{"compound": "LuNi2Si2", "space_group": "I4/mmm", "system": "-3% biaxial strain in the (001) plane", "method": "optB88-vdW", "remark": "without LO-TO splitting", "highest zone-center phonon [cm⁻¹]": 426}
{"compound": "1T-SnSSe", "method": "HSE06", "calculated band gap [eV]": 1.36, "measured": "SnSSe (alloy, P-3m1): band gap = 1.59 eV (nanostructure, diffuse reflectance)"}
{"compound": "BaSrTiSnO6", "space_group": "I-4", "method": "PBEsol", "formation energy [eV per atom]": -2.78}
{"compound": "ScGaO3", "space_group": "R3c", "system": "-2% uniaxial deformation along [0001]", "method": "PBE", "electron effective mass [electron masses]": 0.51}
{"compound": "EuCo2Al9", "space_group": "P6/mmm", "system": "+1.5% uniaxial deformation along [1-100]", "method": "PBE", "density of states within about 0.4 eV of the Fermi level [states/eV per atom]": 0.506, "spin polarisation near the Fermi level [%]": 55.46, "largest spin moment on one atom [μB]": 6.597, "energy relative to the unstrained cell [meV/atom]": 1.414, "uniaxial stress, positive in tension [GPa]": 1.878}
{"compound": "Ga2AlP3", "space_group": "P3m1", "system": "P3m1 ordering, 33% unlike pairs", "method": "PBEsol", "lattice constant a [Å]": 3.841, "lattice constant c [Å]": 18.99, "density [g/cm³]": 3.551, "mean distance to the nearest neighbour [Å]": 2.356}
{"compound": "La2Ni7As4", "space_group": "Pmn2_1", "method": "PBE", "volume [Å³ per atom]": 15.6}
{"compound": "MnNi2", "space_group": "P-3m1", "method": "LDA", "density [g/cm³]": 9.539, "mean distance to the nearest neighbour [Å]": 2.405, "lattice constant a [Å]": 2.413, "lattice constant c [Å]": 5.951, "mean distance from the Ni site to its 12 nearest neighbours [Å]": 2.423}